Calculated properties

Within PW91, Bi$_2$Mg$_2$Yb [#164] (-2.4% biaxial strain in the (0001) plane) is found to have a calculated energy gap of 0.0 eV. In experiments on unstrained Bi2Mg2Yb (P-3m1), the band gap is 0.3 eV (powder, thermal gap from Arrhenius fit of intrinsic resistivity).
L10 FePt [#123] was studied in DFT-r2SCAN, where its N(E) within ~0.2 eV of E$_F$ equals 0.612 states/eV per atom, its average Fermi velocity equals 5.361 10⁵ m/s, its spin polarization P close to the Fermi level equals -54.66 % and its maximum site-projected spin moment equals 3.238 Bohr magnetons. In experiments on it, the ordered moment is 2.8 μB (for Fe, by neutron diffraction, on a bulk sample).
Ga$_3$Li$_2$Ni$_5$ [#63] was studied in DFT-PBE, where its mean atomic volume equals 13 A^3/atom.
Within rSCAN, Fe [Im-3m] (spins alternating (001) planes) is found to have a N(E) within ~0.4 eV of E$_F$ of 1.736 states/eV per atom and a maximum site-projected spin moment of 1.962 Bohr magnetons. Measurements on Fe (bcc, Im-3m) find an ordered moment of 2.22 μB (for Fe, polarised neutron diffraction).
CdMnS$_3$Zn [#44] (+0.75% biaxial strain in the (001) plane) was studied in DFT-PBEsol, where its maximum site-projected spin moment equals 3.899 Bohr magnetons, its strain energy per atom equals 0.375 meV/atom and its average in-plane stress (σ$_{xx}$ + σ$_{yy}$)/2 (tensile > 0) equals 0.433 GPa.
Cu$_2$HgPbTe$_4$ [#121] was studied in DFT-r2SCAN, where its mean atomic volume equals 31 A^3/atom.
F$_2$NaRb [#166] was studied in PBE+D3(BJ), where its calculated energy gap equals 5.6 eV.
Within HSEsol, Ge$_3$Si [#186] is found to have a calculated energy gap of 0.7 eV.
TiF2 [Fm-3m] was studied in DFT-PBE, where its maximum site-projected spin moment equals 1.699 Bohr magnetons.
Within DFT-r2SCAN, HfZr4S10 [R-3m] is found to have a mean atomic volume of 20 A^3/atom.
Within DFT (LDA), W2SeTe3 [P-6m2] (P3m1 order with 0% unlike pairs) (remark: doubtful: it includes the strain energy of another functional's geometry) is found to have a formation enthalpy of -0.2 eV atom⁻¹.
Within PBEsol0, Si3H [P-3m1] (+2% biaxial strain in the (0001) plane) is found to have a calculated energy gap of 2.2 eV.
B2 AlRu (+2% biaxial strain in the (001) plane, other dimensions held) was studied in MACE-MPA-0 (machine-learned potential) (remark: without LO-TO splitting), where its highest optical phonon frequency at Γ equals 262 cm-1.
Within DFT-PBE, CsHO$_4$S [#14] (-1% biaxial strain in the (100) plane) is found to have a calculated E$_g$^dir of 5.423 eV.
Mg$_2$N$_4$SiSn [#82] (-3% biaxial strain in the (001) plane) was studied in SevenNet-l3i5 (machine-learned potential), where its mean atomic volume equals 12 A^3/atom.
Within revPBE, NbO$_{10}$TaV$_2$ [#6] (+2% uniaxial strain along [010], other dimensions held) is found to have an average electron effective mass of 2.39 m0.
Within DFT-PBE, Nb$_4$Ru$_7$Ta$_3$ [#99] is found to have a mean atomic volume of 16 A^3/atom.
AlGaO$_3$ [#8] (+1.5% biaxial strain in the (001) plane) was studied in HSE06@PBE, where its calculated energy gap equals 4.8 eV. When AlGaO3 (alloy, R-3c) is measured, the band gap is 6.45 eV (film, XPS energy-loss onset).
Within GLLB-SC, GeO$_8$Si$_2$Zr [#5] is found to have an average electron effective mass of 0.78 m0.
Within DFT-PBE, Au$_2$BiS$_4$Sb [#9] is found to have a formation enthalpy of -0.2 eV atom⁻¹.
Within PBE+D3(BJ), Hg2BeTe3 [P3m1] (remark: doubtful: the gap is so narrow that the bands may be crossed or inverted) is found to have a calculated E$_g$^dir of 0.064 eV.
Within PET-OMat-S (machine-learned potential), CoFe [#67] is found to have a formation enthalpy of 0.0 eV atom⁻¹.
B$_3$GaN$_2$P$_2$ [#25] was studied in DFT (LDA), where its hole effective mass (harmonic mean over directions) equals 0.408 m0.
Within PBE0@PBE, CdHgS$_2$ [#115] (+2% uniaxial strain along [110], other dimensions held) is found to have a calculated E$_g$^dir of 1.803 eV.
Within DFT-HSE06, a two-dimensional crystal of S$_3$SeTi$_2$ (on the lattice of Hf2S3Se) is found to have a calculated E$_g$^dir of 1.392 eV.
BrCl$_2$K$_3$ [#164] (+2% biaxial strain in the (0001) plane) was studied in PBE+D3(BJ), where its lowest optical phonon frequency at Γ (imaginary shown as negative) equals 82.73 cm-1.
WMoO6 [P4/n] (+1% uniaxial strain along [100]) was studied in DFT-PBEsol, where its mean atomic volume equals 14 A^3/atom.
C$_4$Ta$_3$W [#2] (C2/m order with 42% unlike pairs) was studied in DFT (LDA), where its N(E) within ~0.4 eV of E$_F$ equals 0.326 states/eV per atom.
Zr3TiS8 [I-42m] was studied in DFT-PBEsol, where its formation enthalpy equals -1.3 eV atom⁻¹.
Within DFT-PBEsol, SnO2 [I-42d] is found to have an ε(0) of 6. In experiments on SnO2 (P42/mnm), the static permittivity is 9 (ceramic).
CGe$_4$ [#74] was studied in GFN1-xTB (tight binding) (remark: without LO-TO splitting), where its highest optical phonon frequency at Γ equals 514 cm-1.
Within DFT-PBE, alpha-BiFeO$_3$ (+0.5% biaxial strain in the (0001) plane) (remark: doubtful) is found to have an average electron effective mass of 8.85 m0.